Calculated properties

| Crystal | Symmetry | Method | Average volume per atom [Å^3/atom] | expt. |
|---|---|---|---|---|
| Li2MoO4 (lithium orthomolybdate) | Pmn21 | r2SCAN+rVV10 | 13.0 | Li2MoO4 (R-3): volume = 13.49 Å³/atom (150 K, diffraction) |